Calculated properties

Crystal  Symmetry  System  measured  Method  Remark  Result
Hf3N4Zr  Imm2  uniaxially strained by +1% along [010]  -  r2SCAN meta-GGA  -  electronic DOS in a window of about ±0.2 eV centered on the Fermi energy 0.244 states/eV per atom; strain energy 1.859 meV atom⁻¹; uniaxial stress (+ tensile, − compressive) 5.220 GPa
BaHf2O6Sr  P4/mmm  ε_biax = +0.8% in the (110) plane  -  PBE0@PBE  -  theoretical electronic band gap 6.13 eV
Bi3Ga2In2Sb  Pm  -  -  DFT (PBEsol)  -  lattice constant a 4.775 Å; cell length b 4.772 Å; c-axis lattice parameter 9.494 Å; density 8.579 g/cm^3; nearest-neighbor distance averaged over all atoms 2.951 Å; conventional unit-cell parameter β 90.10 °
Re2S3Se3W  -  two-dimensional crystal, biaxial in-plane strain ε = +2%  -  HSE06@PBE  doubtful  conduction band minimum below the vacuum level 4.01 eV
O12Sr4Ti3Zr  Pmmm  ε_biax = +1% in the (010) plane  -  r2SCAN meta-GGA  -  mean atomic volume 12.7 A^3/atom
Ba2O6TiZr  Fm-3m  uniaxially strained by +3% along [001]  -  r2SCAN meta-GGA  -  electron effective mass 0.63 m_0
BaNb2O6Sr  P4/mmm  P = 5 GPa  -  WC  -  electronic DOS in a window of about ±0.2 eV centered on the Fermi energy 0.250 states/eV per atom
CsO6YZr2  P4/mmm  -  -  DFT (PBE)  doubtful  directional harmonic mean hole mass ⟨1/m_h*⟩⁻¹ 1.574 m_0
IrCo  R-3m  -1% biaxial strain in the (0001) plane  -  DFT (PBEsol)  -  mean atomic volume 12.3 A^3/atom
L11 CuNi  -  P = 1.5 GPa  -  DFT (PBE)  without LO-TO splitting  ω_max(Γ) 274 cm-1
rock-salt HfN  Fm-3m  -  C44 150 GPa (295 K, neutron scattering), Poisson's ratio 0.25 (cubic), Debye temperature 421 K (calorimetric)  optB88-vdW  -  elastic tensor component C44 114.6 GPa; ν_VRH 0.262; longitudinal sound velocity v_l (polycrystalline) 5.950 km s⁻¹; polycrystalline shear wave velocity 3.377 km s⁻¹; Debye temperature Θ_D from the average sound velocity 493.3 K
AlN4Sc2Y  Pmmm  P = 5 GPa  -  MACE-MPA-0 (machine-learned potential)  -  mean atomic volume 11.4 A^3/atom